As measured, unstrained NaVO2 (C2/m) has an ordered moment of 0.98 μB (powder, for V). Calculations on NaVO2 (C2/m) (on the lattice of NaCrO2) with AM05 yield an average DOS within approximately ±0.4 eV of the Fermi level of 0.661 states/eV per atom and a largest atomic spin magnetic moment of 1.549 μB.
Calculations on monoclinic Ta2W2S5Se3 (Cm, No. 8) (+4.5% biaxial strain in the (100) plane) with RPBE yield an average DOS within approximately ±0.4 eV of the Fermi level of 0.391 states/eV per atom.
When TiFe2 (P63/mmc) is measured, the ordered moment is 1.4 μB (for Fe, the largest, on the 6h site, at 4 K). Calculations on C14 Laves phase TiFe2 (P63/mmc) with r²SCAN (remark: doubtful) yield an average DOS within approximately ±0.4 eV of the Fermi level of 0.683 states/eV per atom, a spin polarisation of the electronic states near the Fermi level of -12.12 % and a largest atomic spin magnetic moment of 2.217 μB.
Calculations on cubic manganese aluminum (MnAl) (Pm-3m, No. 221) with GGA-PBE (remark: not the ground state; doubtful) yield an average DOS within approximately ±0.4 eV of the Fermi level of 1.708 states/eV per atom.
Calculations on monoclinic W3MoSi8 (P2/m, No. 10) with GGA-PBE yield an average DOS within approximately ±0.4 eV of the Fermi level of 0.133 states/eV per atom.
With GGA-PBE, we obtain for hexagonal NbMnFe4 (P-6m2, No. 187) an average DOS within approximately ±0.4 eV of the Fermi level of 1.054 states/eV per atom, a spin polarisation of the electronic states near the Fermi level of 2.29 % and a largest atomic spin magnetic moment of 3.297 μB.
Calculations on trigonal NbW2MoSe8 (P3m1, No. 156) with GFN1-xTB (tight binding) yield an average DOS within approximately ±0.4 eV of the Fermi level of 0.296 states/eV per atom.
Calculations on monoclinic Si3CGe2 (Cm, No. 8) with GGA-PBEsol yield an average DOS within approximately ±0.4 eV of the Fermi level of 0.145 states/eV per atom.
Calculations on beta-copper(II) selenide with DFT-LDA yield an average DOS within approximately ±0.4 eV of the Fermi level of 0.346 states/eV per atom.
With DFT-LDA, we obtain for tetragonal IrGa3 (P4_2/mnm, No. 136) an average DOS within approximately ±0.4 eV of the Fermi level of 0.220 states/eV per atom.
Calculations on Fe13Co3 (P4/mmm) with GGA-PBE yield an average DOS within approximately ±0.4 eV of the Fermi level of 0.762 states/eV per atom, a spin polarisation of the electronic states near the Fermi level of 12.50 % and a largest atomic spin magnetic moment of 2.494 μB.
With GGA-PBE, we obtain for cubic SnSTe (F-43m, No. 216) an average DOS within approximately ±0.4 eV of the Fermi level of 0.336 states/eV per atom.
Calculations on NbW2MoS8 (P-6m2) with r2SCAN+rVV10 (remark: doubtful) yield an average DOS within approximately ±0.4 eV of the Fermi level of 0.181 states/eV per atom.
With GGA-PBE, we obtain for monoclinic ZrWGe4 (P2, No. 3) (+1% biaxial strain in the (001) plane) an average DOS within approximately ±0.4 eV of the Fermi level of 0.365 states/eV per atom, an E_strained − E_unstrained of 3.220 meV/atom and an average in-plane normal stress (+ tensile, − compressive) of 3.141 GPa.
Calculations on orthorhombic ZrVO4 (Pmc2_1, No. 26) (on the lattice of TiVO4) with GGA-PBEsol yield an average DOS within approximately ±0.4 eV of the Fermi level of 0.234 states/eV per atom, a spin polarisation of the electronic states near the Fermi level of 79.12 % and a largest atomic spin magnetic moment of 0.716 μB.
Calculations on ZrTaC2 (Pmm2) with GGA-PBEsol yield an average DOS within approximately ±0.4 eV of the Fermi level of 0.273 states/eV per atom.